DFT (r2SCAN) run on Pt2Rb3KH4 (space group P-4m2, no. 115), uniaxial [100] strain of -0.8% finished: volume per atom = 26 Å³ per atom
HSE12s run on ZnCo2ZrHf (space group Imm2, no. 44), uniaxial [010] strain of +2.25% finished: volume per atom = 15 Å³ per atom
MACE-MPA-0 (machine-learned potential) run on rubidium aluminate (space group I-42d, no. 122) finished: volume per atom = 16 Å³ per atom; vs experiment: RbAlO2 (Fd-3m): volume = 15.47 Å³/atom (diffraction)
DFT (PBEsol) run on cubic strontium ferrate(IV), uniaxial [001] strain of +3% finished: volume per atom = 11 Å³ per atom
SCAN run on VRh7 (space group Fm-3m) finished: volume per atom = 13 Å³ per atom
DFT (PBEsol) run on LaInAl2N4 (space group I-4) finished: volume per atom = 14 Å³ per atom
r²SCAN+D3(BJ)-ATM run on ZrS2Br2 (space group C2/m, no. 12), +2% (001) biaxial strain finished: volume per atom = 27 Å³ per atom
MACE-MPA-0 (machine-learned potential) run on CuPt-ordered GaInP2 finished: volume per atom = 24 Å³ per atom
DFT (PBEsol) run on AlCuI4 (space group I-4, no. 82) finished: volume per atom = 36 Å³ per atom
DFT (r2SCAN) run on ScSi2 (space group Cmcm) finished: volume per atom = 17 Å³ per atom; vs experiment: ScSi2 (P6/mmm): volume = 14.97 Å³/atom (diffraction)
SevenNet-l3i5 (machine-learned potential) run on ScNaGeO4 (space group I-4, no. 82) finished: volume per atom = 17 Å³ per atom
DFT (PBEsol) run on TiMo2Sb (space group P42/mmc) finished: volume per atom = 16 Å³ per atom
GFN1-xTB (tight binding) run on Ga3In2N5 (space group R3m, no. 160) finished: volume per atom = 14 Å³ per atom
DFT (r2SCAN) run on Hf2ZrIr6Pt3 (space group C2/m) finished: volume per atom = 16 Å³ per atom
PET-OMAD-S (machine-learned potential) run on InTi (space group P4/mmm, no. 123) finished: volume per atom = 18 Å³ per atom
DFT (PBEsol) run on CdScLaZn (space group F-43m, no. 216) finished: volume per atom = 24 Å³ per atom
DFT-LDA run on NaCaLaF6 (space group P3), -3% biaxial strain in the (0001) plane finished: volume per atom = 12 Å³ per atom
PET-OMAD-S (machine-learned potential) run on Al2CuRu3 (space group P3m1, no. 156) finished: volume per atom = 14 Å³ per atom
rVV10 run on SnCo (space group P6_3/mmc, no. 194) finished: volume per atom = 18 Å³ per atom
DFT (r2SCAN) run on Al3Ga2N5 (space group R3m, no. 160) finished: volume per atom = 11 Å³ per atom
hybrid DFT (HSE06) run on Al3P2Bi (space group P-4m2, no. 115) finished: volume per atom = 24 Å³ per atom
WC run on Hf4CO (space group P2/m, no. 10) finished: volume per atom = 16 Å³ per atom
DFT (PBEsol) run on CuZnCa (space group P4/nmm, no. 129) finished: volume per atom = 20 Å³ per atom
rVV10 run on Ge3Si (space group Pmma, no. 51), -3% (010) biaxial strain finished: volume per atom = 22 Å³ per atom